- zinc-blende CdTe, uniaxial [111] strain of +1%: PBE+D3(BJ) computed minimum direct energy gap 0.655 eV [experiment: unstrained CdTe (F-43m): band gap = 1.44 eV]
- MgCdTe2 (space group P-4m2), -1.2% uniaxial strain along [001]: PBE+D3(BJ) computed minimum direct energy gap 1.620 eV
- Sc<sub>3</sub>Ge<sub>2</sub>N<sub>3</sub>O<sub>4</sub> (space group I-4m2, tetragonal): HSE06 computed minimum direct energy gap 3.345 eV
- cubic perovskite RbZnF3 (space group Pm-3m), +1.5% biaxial strain in the (111) plane: GW (G0W0@PBE) computed minimum direct energy gap 7.698 eV
- Cu3In2AlO6 (space group P-3m1), -0.5% biaxial strain in the (10-10) plane: PBEsol computed minimum direct energy gap 1.009 eV
- potassium copper antimonide K<sub>2</sub>CuSb (space group Cmcm, orthorhombic): r2SCAN computed minimum direct energy gap 1.496 eV
- alpha-CsPbI3 (space group Pm-3m): B3PW91 computed minimum direct energy gap 1.901 eV
- Pb8S2Se3Te3 (space group Pmm2), -1% uniaxial strain along [001]: HSE06@PBE computed minimum direct energy gap 0.780 eV
- ordered Sn<sub>0.5</sub>Si<sub>0.5</sub>O<sub>2</sub> (space group Pmmm, orthorhombic): PBEsol computed minimum direct energy gap 1.752 eV
- Mg7PbSe6Te2 (space group Amm2), -1.2% uniaxial strain along [001]: HSE06@PBE computed minimum direct energy gap 2.576 eV
- willemite-II Si<sub>3</sub>N<sub>4</sub>, -2.4% (111) biaxial strain: PBE0@PBE computed minimum direct energy gap 6.348 eV [experiment: unstrained Si3N4 (cubic spinel, Fd-3m): band gap = 4.8 eV (powder, soft X-ray absorption and emission spectroscopy)]
- YLiOSe (space group P3m1): GW (G0W0@PBE) computed minimum direct energy gap 3.054 eV